We ran DFT (PBE) on Cs2Au2I5Br [Fmm2] and found that its orientationally averaged effective hole mass (harmonic average) is 0.242 m₀ and its formation energy referenced to the I4/mmm phases of CsAuBr₃ and CsAuI₃ is 2.245 meV/atom.
We ran BLYP on a P dopant on a Se site in a sheet of HfSeTe (on 1 of 12 sublattice sites) (remark: doubtful) and found that its vacuum work function is 4.7 eV.
When a sheet of ordered GeS₀.₅Se₀.₅ [P2₁/m, No. 11] (layer count 3) is calculated with rev-vdW-DF2, the ionization potential is 4.9 eV. Measurements on GeS0.5Se0.5 (alloy, Pnma) find an ionisation energy of 5.6 eV (XPS).
When the (11-20) surface of ZnHgSeTe [R3m] (4.4 Å film) is calculated with PET-OMAD-S (machine-learned potential), the surface formation energy is 0.1 J/m2.
We ran DFT (PBEsol) on CaNi₂Si(101̄0) surface [P6₃/mmc, No. 194] (6.8 Å thick) and found that its D(E) averaged from about 0.2 eV below to about 0.2 eV above E_F is 0.721 states/eV per atom.
When a Mn dopant on a Zn site in ordered Cd₀.₅Zn₀.₅Te [P3m1, No. 156] (biaxial ε_∥ = +2% on (0001), 25% Mn) is calculated with DFT-LDA, the total magnetic moment per cell is 5 Bohr magnetons and the largest local spin magnetic moment μ_spin is 4.150 Bohr magnetons.
When Sc₂AlN₃ [P2₁/m, No. 11] is calculated with DFT-LDA, the ΔH_f is -2.3 eV atom⁻¹.
We ran PBE+D3(BJ) on Al2Se2ClBr [Pmm2] (under -1.2% of biaxial strain in the (001) plane (on the ordered crystal's own axes)) and found that its a is 3.487 Å, its unit-cell parameter b is 5.110 Å and its c-axis lattice parameter is 7.486 Å.
When a vanadium dopant on a W site in ordered W₀.₂₅Mo₀.₇₅N [P3̄m1, No. 164] (on 1 of 4 sublattice sites) is calculated with PET-MAD-S 1.6 (machine-learned potential), the energy of substitution is -2.2 eV.
We ran DFT (PBEsol) on a N dopant on an O site in LiIO₃ [P6₃, No. 173] (N doping level: 5.56%) and found that its a is 5.401 Å, its c-axis lattice parameter is 5.023 Å, its mean dopant-site bond length (CN = 3) is 2.094 Å and its relative change in volume per atom is -0.250 %.
When RuAl₂ [I4/mmm, No. 139] is calculated with DFT (r2SCAN), the V/N is 14 A^3/atom.
We ran DFT (PBE) on L12 AlCu₃ and found that its calculated energy gap is 0.0 eV.